Calculated properties

- Cu3TaSe4 in P-43m, on the lattice of Cu3TaS4: rSCAN theoretical energy gap 1.7 eV [experiment: unstrained Cu3TaSe4 (P-43m): band gap 2.43 eV (powder, optical absorption)]
- ordered Si2.5Ge0.5N4 in Cc, (001) plane strained biaxially by +2%: DFT-PBEsol (remark: doubtful) hole effective mass (harmonic mean over directions) 1.300 m_0
- HfZrO4 in P-4m2, +1% uniaxial strain along [110]: DFT-PBE cell volume per atom 11 Å³ per atom
- ZnSnO2 in P4mm: PBE+D3(BJ)+U (remark: doubtful: the cell is unstable against strain in DFT) c11 101.4 GPa, c12 91.88 GPa, c13 9.73 GPa, c33 20.48 GPa, c44 -5.16 GPa
- SnSeTe, 2D slab: rSCAN (remark: doubtful) electron affinity χ 5.7 eV
- CoCuTe3 in C2/m, -1% biaxial strain in the (001) plane: rev-vdW-DF2 density of states within about 0.2 eV of the Fermi energy 0.776 states/eV per atom, spin polarisation in the vicinity of the Fermi level -20.09 %, largest single-site spin moment (m_max) 0.532 Bohr magnetons, elastic strain energy 1.529 meV atom⁻¹, avg. in-plane stress (+ = tension) -1.224 GPa
- In3TeSeS, 2D slab: HSE06@PBE theoretical energy gap 2.2 eV
- stishovite (silica): non-SCC DFTB (tight binding) energy relative to anatase -148.7 meV atom⁻¹
- hexagonal diamond silicon in P6_3/mmc: optB86b-vdW (remark: without LO-TO splitting) highest optical phonon frequency at Γ 502 cm-1 [experiment: highest zone-centre phonon 516 cm⁻¹ (4-layer polytype, powder, Raman at room temperature)]
- CrFeV2O8 in C2/m: PBE+U ΔH_f -2.2 eV per atom
- zinc-blende GaAs in F-43m: DFT-PBEsol theoretical direct band gap 0.417 eV [experiment: band gap 1.42 eV (zincblende, 300 K, spectroscopic ellipsometry)]
- β-silicon nitride, -1% uniaxial strain parallel to [1-100]: PET-OMat-S (machine-learned potential) cell volume per atom 11 Å³ per atom [experiment: unstrained Si3N4 (P63/m): volume 10.40 Å³/atom (295 K, diffraction)]
- PbFeO2 in P4/mmm: DFT-PBEsol minimum optical phonon frequency ω_min at the Γ point (imaginary modes negative) -262.8 cm-1
- Ge2SnSiN4 in I-4: DFT-PBEsol theoretical energy gap 0.0 eV
- manganese gallium nitride in Pm-3m: RPBE cell volume per atom 11 Å³ per atom [experiment: volume 11.85 Å³/atom (diffraction)]
- IrNi3Sn4 in R3m: DFT (r2SCAN) density of states within about 0.2 eV of the Fermi energy 0.427 states/eV per atom
- ordered Sn0.3Ge0.3Si0.4 in Imm2, +0.75% uniaxial strain parallel to [010]: DFT (LDA) cell volume per atom 24 Å³ per atom
- ordered Hf0.5Zr0.25Ti0.25Se2 in P-42m: PBE+U cell volume per atom 24 Å³ per atom
- TiCoSi in P-62m: DFT-PBE (remark: without LO-TO splitting) highest optical phonon frequency at Γ 435 cm-1
- WMoSe2Te2 in P3m1, -2.4% uniaxial strain along [1-100], other dimensions held: PBE+D3(BJ) elastic strain energy 6.923 meV atom⁻¹, uniaxial stress (+ tensile, − compressive) -4.324 GPa
- In4O4SSe in Pmmm, +2% biaxial strain in the (001) plane: DFT-PBEsol longest center-to-vertex distance in the In coordination polyhedron 2.237 angstrom, strain component in the direction normal to (001) -1.512 %
- La2LuAlO6 in C2/m, +1.6% uniaxial strain along [001], other dimensions held: MACE-MPA-0+D3(BJ) (machine-learned potential) elastic strain energy 3.390 meV atom⁻¹, uniaxial stress (+ tensile, − compressive) 5.324 GPa
- Ge3Si in P-3m1, -0.8% uniaxial strain along [0001]: GFN1-xTB (tight binding) minimum optical phonon frequency ω_min at the Γ point (imaginary modes negative) 47.07 cm-1
- Li3InMn2O6 in C2/m: PBE+U net spin moment 0.0 μB per atom
- Ho5Ni2Sb in I4/mcm: DFT-PBE ΔH_f -0.5 eV per atom
- NiCu in P-6m2: EAM (force field) cell volume per atom 12 Å³ per atom
- Cs5RbCl6 in P-3m1: SevenNet-0 (machine-learned potential) ΔH_f -2.0 eV per atom
- ordered Sn0.5Ge0.5Te in Pmn2_1: rev-vdW-DF2 cell volume per atom 30 Å³ per atom
- ordered Mg0.5Zn0.5O in R3m: DFT-PBE minimum optical phonon frequency ω_min at the Γ point (imaginary modes negative) 120.5 cm-1, average ε_∞ 3.829
- rutile ZnF2 in P42/mnm: DFT-PBEsol theoretical direct band gap 3.399 eV [experiment: band gap 7.0 eV]
- TiVO4 in P-42_1m, (100) plane strained biaxially by -1.5%: MACE-MPA-0 (machine-learned potential) cell volume per atom 10 Å³ per atom
- InAlS3 in Cm: DFT-PBEsol (remark: doubtful) average electron effective mass 0.18 m_0